Computed values

## AgNi3Cu2 in P-3m1
DFT-HSE06 results
remark: doubtful
atomic volume: 12.8 Å3/atom

## Na2O in Fd-3m, cubic, +1% isotropic strain within the (111) plane
DFT-HSE06 results
atomic volume: 41.1 Å3/atom
observed: unstrained Na2O (Fm-3m): volume = 14.25 Å³/atom (diffraction)